| formula | space group | system | observed | theory | remark | result |
|---|---|---|---|---|---|---|
| intermetallic Th3Rh3Al2Ga | Amm2, no. 38 | - | - | r2SCAN | - | density of states N(E) averaged over approximately E_F ± 0.4 eV 0.606 states/eV per atom; energy relative to the composition-weighted average of ThRhAl and ThRhGa in their P-62m forms -3.446 meV per atom |
| yttrium nickel silicide YNi2Si2 | I4/mmm, no. 139 | aluminum dopant on a silicon site, substituted fraction x = 1/10 | - | MS2 | doubtful: it includes the strain energy of another functional's geometry | energy of substitution 0.6 eV |
| intermetallic PdNi | P-6m2, no. 187 | gold dopant on a nickel site, substituted fraction x = 1/18 | - | PBEsol | - | energy of substitution -0.1 eV |
| MoNi | - | (001) film, about 11 Å thick ({001} on the underlying tetragonal axes) | - | WC | - | density of states N(E) averaged over approximately E_F ± 0.2 eV 1.582 states/eV per atom |
| palladium bismuth antimonide PdBiSb | P-1, no. 2 | (001) slab, 6.3 Å thick layer | - | PBE | - | average nearest-neighbor distance ⟨d_NN⟩ 2.779 angstrom; height difference between the highest and lowest nuclei in the film 4.324 angstrom; shortest interatomic distance 2.754 angstrom |
| ilmenite-type lithium metaarsenate(11-20) surface | R-3, no. 148 | 9.6 Å thick layer | - | PBE | - | CBM depth below vacuum 4.5 eV |
| barium strontium copper oxide BaSrCuO3 | Imm2, no. 44 | - | - | PBEsol | - | lattice parameter a 3.661 angstrom; b-axis length 4.028 angstrom; lattice parameter c 12.74 angstrom; mass per unit volume 5.946 g/cc; average nearest-neighbor distance ⟨d_NN⟩ 2.150 angstrom; shortest interatomic distance 1.898 angstrom |
| In2NP(100) surface | Pmn21, no. 31 | 7.6 Å thick layer | - | PBEsol | - | CBM depth below vacuum 4.4 eV |
| K2SnBr6 (potassium hexabromostannate(IV)) | P21/c, no. 14 | selenium dopant on a bromine site (site 3 of 3), 8.33% Se doping | - | PBEsol | - | total magnetic moment per cell 1 μB; maximum local spin moment 0.459 μB |
| Ti2BC | - | (100) film, about 9 Å thick (on the ordered crystal's own axes), with Hf for the outermost Ti | - | PBEsol | - | work function Φ 3.3 eV |
| ordered Zn0.5Hg0.5S | P-4m2, no. 115 | - | - | MACE-MPA-0 (machine-learned potential) | - | volume per atom 23 Å^3/atom |
| cubic aluminium arsenide(110) surface | - | 8.1 Å thick layer | AlAs (F-43m): ionisation energy = 6 eV | PBE+D3(BJ) | - | ionization potential 5.3 eV |
| 4H-Ag | P63/mmc | Pt substituting for Ag (site 2 of 2), 6.25% Pt | - | r2SCAN | - | lattice parameter a 2.900 angstrom; lattice parameter c 9.435 angstrom; ⟨d⟩ from the doped site to its 12 NNs 2.887 angstrom; lattice volume change on a per-atom basis -0.972 % |
| MoSi2C3 | P3m1 | N substituting for C (site 1 of 6), 1 in 24 | - | PET-MAD-S 1.6 (machine-learned potential) | - | energy of substitution -1.6 eV |
| indium gallium oxide InGaO3 | R-3, no. 148 | - | InGaO3 (P63/mmc): volume = 11.42 Å³/atom (diffraction) | LDA | - | volume per atom 11 Å^3/atom |
| tetragonal perovskite barium lead oxide(100) surface | - | 6.0 Å thick layer | - | PBEsol | - | surface energy γ 0.7 J/m2 |
| ordered Mg0.5Cd0.5Se0.25Te0.75 | Pmmm, no. 47 | neutral selenium-on-tellurium antisite (next to 2 Cd and 4 Mg), 32-atom simulation cell, with respect to the elemental phases | - | r2SCAN | - | E_form -0.5 eV |
| MgZnO2 | Cm | neutral O vacancy (site 3 of 8), 32-atom cell, from the pure elements | - | PBEsol | - | E_form 4.8 eV |
| delta-WN | P-6m2 | (11-20) surface, 7.1 Å film | - | PET-OMat-S (machine-learned potential) | - | surface energy γ 1.8 J/m2 |
| hafnium tin oxide HfSnO4 | Cmmm, no. 65 | neutral tin-on-hafnium antisite, 24-atom simulation cell, with respect to the elemental phases | - | PBEsol | doubtful | E_form 5.7 eV |
| Al3InGa2P3As3 | Cm, no. 8 | sulfur dopant on a phosphorus site (site 1 of 2), substituted fraction x = 1/9 | - | PET-OMAD-S+D3(BJ) (machine-learned potential) | - | energy of substitution -0.7 eV |
| ZnSiO3 (zinc metasilicate) | C2/m, no. 12 | - | - | PBEsol+D3(BJ) | - | calculated smallest direct gap 2.825 eV |
| NaS2 (disodium tetrasulfide) | I-42d, no. 122 | selenium dopant on a sulfur site (4-fold site), substituted fraction x = 1/16 | - | AM05 | - | calculated largest spacing between adjacent energy levels near the Fermi level 1.902 eV; calculated energy of the lowest unoccupied state relative to the highest occupied state 1.902 eV |
| LiGeSi | R3m, no. 160 | - | - | r²SCAN+D3(BJ)-ATM | - | density of states N(E) averaged over approximately E_F ± 0.2 eV 0.271 states/eV per atom; avg. Fermi velocity v_F 7.874 10⁵ m/s |